tetragonal MgCu₂GeTe₄ (#121) / MS2 / ΔEf -0.3 eV atom⁻¹
monoclinic InAl₂NSb₂ (#8) / PBEsol / computed E_gap 0.0 eV
tetragonal VPt (#123), -1% uniaxial deformation along [001] / HSE06 / computed E_gap 0.0 eV
CaTaP2 (R-3m) / PET-OMAD-S (machine-learned potential) / stiffness matrix element C44 87.04 GPa / Poisson's ratio (Voigt–Reuss–Hill average) 0.243 / longitudinal wave speed cL in a polycrystal 5.444 km s⁻¹ / polycrystalline transverse sound velocity 3.172 km s⁻¹ / Debye temperature (elastic) 394.5 K
Sr2PbO4 (P21/m), on the lattice of Sr2GeO4 / r2SCAN / computed E_gap 2.3 eV; vs expt.: unstrained Sr2PbO4 (orthorhombic Pbam): band gap = 1.75 eV (powder, 300 K, UV-Vis diffuse reflectance)
monoclinic NaHS (#11), at the lattice parameters of NaHSe / CAM-B3LYP / computed E_gap 6.8 eV
tetragonal Ni₆GeAs (#123), at the lattice parameters of Ni₆SnAs / HSE06 / computed E_gap 0.0 eV
Ni2CuSn (I4/mmm), -2% biaxial strain in the (001) plane / HSE06 (remark: doubtful: it relaxed to a cell whose proportions differ from the given one's by over 8%) / V/N 13 Å^3/atom; vs expt.: unstrained Ni2CuSn (Fm-3m): volume = 13.05 Å³/atom (diffraction)
tetragonal LiYF₄ (#123) / GW (G0W0@r2SCAN) / computed E_gap 11.1 eV; vs expt.: LiYF4 (scheelite, I41/a): band gap = 10.3 eV (single crystal)
rhombohedral ordered In₀.₈Ga₀.₂As₀.₆Sb₀.₄ (#160), biaxial ε∥ = +0.5%, (11-20) plane / r2SCAN / strain energy 0.380 meV atom⁻¹ / ⟨σ∥⟩ (tension positive) 0.434 GPa
Fr2TlInBr6 (Fm-3m) / r2SCAN+SOC / effective mass of electrons 0.32 m_0
trigonal InGeSbS (#156) / r2SCAN+rVV10 / effective mass of electrons 0.16 m_0
tetragonal ordered ScSb₀.₅As₀.₅ (#123) / PET-OMAD-S (machine-learned potential) / polycrystalline transverse sound velocity 2.809 km s⁻¹ / Debye temperature (elastic) 330.8 K
trigonal CaSn₂ (#164), +3% uniaxial deformation along [11-20] / PBEsol / softest optical mode frequency at q = 0 (negative if unstable) 133.3 cm⁻¹
ZnCd4SSe4 (Imm2), +1.5% shear strain between [100] and [010] / r2SCAN / softest optical mode frequency at q = 0 (negative if unstable) 34.32 cm⁻¹
In2AlP2Sb (Cm) / PBEsol / polycrystalline transverse sound velocity 2.573 km s⁻¹ / Debye temperature (elastic) 287.6 K